Calculated properties

According to MACE-MPA-0 (machine-learned potential), epsilon-FeSi (P2_13, No. 198) has a mean atomic volume of 10.7 Å3/atom.
At the r2SCAN meta-GGA level, orthorhombic BeZnSeTe (P222_1, No. 17) shows an energy relative to the ordered Pmm2 structure of -1.207 meV atom⁻¹.
At the DFT (PBEsol) level, orthorhombic CuInTe2 (Pmn2_1, No. 31) shows a Voigt–Reuss–Hill shear modulus of 17.88 GPa, a modulus of elasticity (Hill average) of 47.81 GPa, a relative energy E_rel (reference: I-42d structure) of 46.23 meV atom⁻¹, a Poisson's ratio from the Hill-averaged bulk and shear moduli of 0.337, a longitudinal sound speed in the polycrystalline material of 3.465 km s⁻¹ and an isotropic aggregate V_S of 1.718 km s⁻¹. Experimentally, CuInTe2 (I-42d) has a longitudinal speed of sound of 3.52 km/s (at room temperature, by ultrasonic pulse-echo, on a polycrystal) and a transverse speed of sound of 1.853 km/s (polycrystal, 295 K, ultrasonic pulse-echo). Experimentally, CuInTe2 (chalcopyrite, I-42d) has a Young's modulus of 64 GPa (ultrasound). Experimentally, CuInTe2 (I-42d) has a Poisson's ratio of 0.313.
According to r2SCAN meta-GGA, orthorhombic RbKC2O2 (Cmcm, No. 63) ([010] axis strained uniaxially by +3%) has an energy difference ΔE with respect to the unstrained lattice of 3.478 meV atom⁻¹ and a uniaxial stress (tension positive) of 2.220 GPa.
At the HSE06+D3 level, tetragonal GeBr4 (I-42m, No. 121) (at a pressure of 4.5 GPa) shows a computed bandgap of 3.69 eV.
At the r2SCAN meta-GGA level, rhombohedral Pt6Te5S (R32, No. 155) shows a formation energy of -0.16 eV per atom.
At the HSE06 hybrid DFT level, tetragonal Ag2Cu2O3 (I4_1/amd, No. 141) (at a pressure of 9 GPa) (remark: doubtful) shows a maximum spin magnetic moment on a single atom of 0.688 μ_B.
At the rev-vdW-DF2 level, SbN9 (R-3) shows a median optical transition energy E_med of 5.141 eV.
According to DFT (PBEsol), monoclinic InAl3N3As (Cm, No. 8) (in the InAl3N3P lattice) has an incompressibility of 87 GPa.
According to SevenNet-l3i5 (machine-learned potential), rhombohedral RuPtGe2Si2 (R-3m, No. 166) (remark: without LO-TO splitting) has a highest optical phonon frequency at Γ of 257 cm⁻¹.
At the rev-vdW-DF2 level, Ti2S3Se (Pm) shows a formation energy of -1.39 eV per atom.
At the DFT (PBEsol) level, tetragonal NaBiTi2O6 (P4mm, No. 99) shows a formation energy of -2.47 eV per atom.